cubic SnTiO3 (Pm-3m), on the lattice of PbTiO3 by HSE -> calculated band gap 2.03 eV [measured: unstrained SnTiO3 (R-3): band gap = 1.82 eV (powder, diffuse reflectance)]
InGa4AlN6 (P3m1) by GGA-PBEsol -> calculated band gap 0.92 eV
ZrTa3Si4 (Pmm2), at 4.5 GPa by GGA-PBEsol -> calculated band gap 0.00 eV
SnSi5C6 (P3m1) by HSEsol -> calculated band gap 1.49 eV
ordered In0.5Ga0.5N (P3m1) by GGA-PBE -> calculated band gap 0.27 eV [measured: In0.5Ga0.5N (alloy, wurtzite, P63mc): band gap = 1.75 eV (film, 295 K, optical absorption)]
MoSSe (P-6m2), -0.5% uniaxial strain along [11-20] by HSEsol -> calculated band gap 1.21 eV [measured: MoSSe (P3m1): optical gap = 1.78 eV (film, 1 layer, 0 K, photoluminescence of the neutral exciton)]
α-PbO2-type GeO2 by HSE06@PBE -> calculated band gap 3.11 eV [measured: GeO2 (amorphous): optical gap = 5.6 eV (absorption edge, fused glass)]
HgRuP2 (R3m), at 1.5 GPa by rev-vdW-DF2 -> calculated band gap 0.00 eV
Ba2CuCrF8 (Fmmm) by GGA-PBEsol -> calculated band gap 0.00 eV
Ba2ZrSnO6 (P4/mmm) by LAK -> calculated band gap 4.05 eV [measured: BaZr0.5Sn0.5O3 (alloy, Pm-3m): band gap = 4.2 eV (UV-vis diffuse reflectance at room temperature)]
V2MnRu (P4/mmm) by r²SCAN -> calculated band gap 0.00 eV
K2MnF6 (Fm-3m) by PBE0 -> calculated band gap 6.39 eV
AlSb, -1.2% biaxial strain in the (001) plane by r²SCAN -> calculated band gap 1.38 eV [measured: unstrained AlSb (sphalerite, F-43m): band gap = 1.6 eV (298 K)]
HfSnSSe3 (P3m1), +2% biaxial strain in the (0001) plane by PBE+D3(BJ) -> calculated band gap 0.31 eV
Pb2ZrGeN4 (Cm) by GGA-PBEsol -> calculated band gap 1.72 eV
Mo2SSe2Te (P3m1), at 6 GPa by DFT-LDA (remark: doubtful: the gap is so narrow that the bands may be crossed or inverted) -> calculated band gap 0.11 eV
3C-SiC (F-43m) by HSE -> calculated band gap 2.51 eV [measured: band gap = 2.4 eV (3C, indirect, low temperature)]
MoO3 (Cmcm), -1.2% uniaxial strain along [001] by GGA-PBE -> calculated band gap 0.00 eV [measured: unstrained MoO3 (orthorhombic alpha-MoO3, Pnma): band gap = 3.2 eV]
γ-Si3N4 (Fd-3m), -1.6% biaxial strain in the (110) plane by BLYP -> calculated band gap 3.41 eV [measured: unstrained Si3N4 (cubic spinel, Fd-3m): band gap = 4.8 eV (powder, soft X-ray absorption and emission spectroscopy)]
Cu2Mn2AsPb (P4mm) by GGA-PBEsol -> calculated band gap 0.00 eV
2H-Si by HSE -> calculated band gap 1.08 eV [measured: band gap = 1.2 eV (4-layer polytype, optical transmission)]
Hf3ZrO8 (Amm2), +0.8% biaxial strain in the (001) plane by HSE06@PBE -> calculated band gap 6.24 eV
W2MoSi6 (C2/m), -1.2% uniaxial strain along [001] by GGA-PBE -> calculated band gap 0.00 eV
Y2CdSe4 (P3m1), at 1.5 GPa by GLLB-SC -> calculated band gap 1.61 eV
La2Si3O9 (P63/m) by GGA-PBE -> calculated band gap 4.52 eV
Cs2Rb2NBr (Pm), on the lattice of Cs2Rb2NCl by r2SCAN+rVV10 -> calculated band gap 0.00 eV
Ruddlesden-Popper Sr2HfO4 (I4/mmm), +1.6% biaxial strain in the (100) plane by HSE06@PBE -> calculated band gap 5.20 eV
ScHf2TaO8 (I-4), +2% biaxial strain in the (001) plane by HSE -> calculated band gap 5.18 eV
WS2, free-standing 2D crystal by HSE06@PBE -> calculated band gap 2.56 eV
YB3O6 (Ibam), +2.4% biaxial strain in the (100) plane, other dimensions held by HSE06@PBE -> calculated band gap 6.84 eV
NbAl (R-3m) by RPBE -> calculated band gap 0.00 eV
half-Heusler ZrPdSn, +1.5% biaxial strain in the (111) plane, other dimensions held by HSE -> calculated band gap 0.55 eV